Simulation summary

Zn3BeS4 (No. 215), +1.6% uniaxial strain along [001], other dimensions held / PBEsol / minimum optical phonon frequency ω_min at the Γ point (imaginary modes negative): 94.73 cm^-1 / direction-averaged optical dielectric constant: 5.904 / direction-averaged n(0): 2.430 / refractive index difference n_e − n_o: 0.013
ZnY2GeN4 (No. 82) / HSE06 / formation energy: -0.80 eV per atom
tetragonal IrV, +1% biaxial strain in the (100) plane / MACE-MPA-0 (machine-learned potential) / volume per atom: 14.0 Å³ per atom; vs lab value: unstrained IrV (P4/mmm): volume 13.79 Å³/atom (diffraction)
ilmenite-type TiZnO3 (No. 148) / LAK / formation energy: -2.76 eV per atom; vs lab value: formation enthalpy -309.1 kcal/mol (298 K)
BeCa7 (No. 187) / PBEsol / volume per atom: 35.4 Å³ per atom
InSc2YN4 (No. 65), -0.5% biaxial strain in the (001) plane / sX-LDA / computed direct band gap: 1.545 eV / strain-induced change in total energy: 0.994 meV per atom / mean in-plane stress σ_∥ (positive = tensile): -2.313 GPa
PtSeO4 (No. 82) / MACE-MPA-0 (machine-learned potential) / B_0: 42 GPa
IrKRb2O6 (No. 225) / evGW0@PBEsol / lowest photon energy hν with α ≥ 10 μm⁻¹: 3.013 eV / reflectance at 589 nm: 20.06 % / refractive index at 589 nm: 2.622 / extinction coefficient at 589 nm: 0.001 / refractive index at 193 nm: 1.351 / extinction coefficient at 193 nm: 0.000
TaCsOBr4 (No. 5) / r²SCAN (remark: doubtful) / average electron effective mass: 2.51 m_e
SrMgAsI (R-3m) / rVV10 / B_0: 26 GPa
Pt2Na3KH4 (No. 115) / MGGAC / average electron effective mass: 0.38 m_e
Rb4ClBr3 (No. 221) / vdW-DF2 / average electron effective mass: 0.38 m_e
Sr3BaTe4 (No. 65) / PBEsol (remark: without LO-TO splitting) / ω_max(Γ): 140 cm^-1
Ge2SSe3 (No. 8), -3.6% biaxial strain in the (001) plane / PBEsol+D3(BJ) / volume per atom: 23.3 Å³ per atom
CaSrPCl (No. 156) / PBEsol / minimum optical phonon frequency ω_min at the Γ point (imaginary modes negative): 103.7 cm^-1 / direction-averaged optical dielectric constant: 4.767 / isotropic average of the lattice thermal conductivity tensor at 300 K: 4.793 W/mK / 300 K lattice thermal conductivity (LTC) transverse to the c axis: 5.789 W/mK / lattice contribution to the c-axis thermal conductivity at 300 K: 2.801 W/mK / average κ_L at 300 K (isotopically pure): 4.836 W/mK
HgNiF6 (No. 148) / GW (G0W0 from r²SCAN) / computed direct band gap: 3.515 eV
MgCd2Zn4O7 (Cm) / PBE0 / computed direct band gap: 3.159 eV
Mg4K2Cs2SbAs3 (No. 107), +1.5% biaxial strain in the (001) plane, other dimensions held / PET-OMAD-S (machine-learned potential) / minimum optical phonon frequency ω_min at the Γ point (imaginary modes negative): 50.59 cm^-1
Sb4Se4TeS (No. 10) / rev-vdW-DF2 / minimum optical phonon frequency ω_min at the Γ point (imaginary modes negative): 23.59 cm^-1
α-YSF (No. 129) / r²SCAN / minimum optical phonon frequency ω_min at the Γ point (imaginary modes negative): 113.0 cm^-1 / direction-averaged optical dielectric constant: 5.336 / direction-averaged n(0): 2.310
Cs2AsCl5 (No. 107) / PBEsol / Hill-averaged shear modulus G_H: 5.80 GPa / Hill-averaged Young's modulus: 14.70 GPa / elastic stiffness constant C11: 16.58 GPa / elastic stiffness constant C12: 6.01 GPa / elastic stiffness constant C13: 8.14 GPa
PtB (No. 194) / r²SCAN / volume per atom: 11.0 Å³ per atom; vs lab value: volume 9.91 Å³/atom (diffraction)
NbRbO3 (No. 99), on the lattice of KNbO3 / rSCAN / computed bandgap: 1.99 eV
MgGeP2O8 (C2/m) / SevenNet-0 (machine-learned potential) / minimum optical phonon frequency ω_min at the Γ point (imaginary modes negative): 118.2 cm^-1
ZrNiCu2O4 (No. 10) / revPBE0 / max. atomic spin moment m_s: 1.749 μB
Ag4Ni (No. 87) / mBEEF / density of electronic states g(E) within roughly 0.4 eV on either side of the Fermi level: 0.596 states/eV per atom
HgCu2GeS3Te (No. 8) / r²SCAN-L / volume per atom: 22.3 Å³ per atom
Ca3TaO4 (P2/c) / HSE06 (remark: without LO-TO splitting) / ω_max(Γ): 498 cm^-1
Hg2Cd2Mg2Te3S3 (No. 5) / HSEsol / computed bandgap: 1.50 eV
TiAuIn2 (P4/mmm), -2.4% uniaxial strain along [001] / PET-OMat-S (machine-learned potential) (remark: without LO-TO splitting) / ω_max(Γ): 216 cm^-1
AlNiMnW (No. 216), +4.5% shear strain between [001] and [110] / PET-OMat-S (machine-learned potential) / strain-induced change in total energy: 8.462 meV per atom / tangential stress: 4.688 GPa
AuPtSr2 (No. 123) / r²SCAN / density of electronic states g(E) within roughly 0.2 eV on either side of the Fermi level: 0.463 states/eV per atom / ⟨v_F⟩: 6.179 10⁵ m/s / direction-averaged ω_p: 4.971 eV / basal-plane Drude plasma energy ħω_p: 5.020 eV / intraband plasma frequency ω_p (E ∥ c): 4.871 eV / orientation-averaged ρλ product: 16.07 10⁻¹⁶ Ω m²